Simulation summary

Bi4S3Te3 [Cm], +3% biaxial strain in the (0001) plane by HSE03 → computed direct gap Eg,dir 0.468 eV [experimental value: unstrained Bi2Te1.5S1.5 (alloy, R-3m): band gap 0.2 eV (ARPES at 10-80 K)]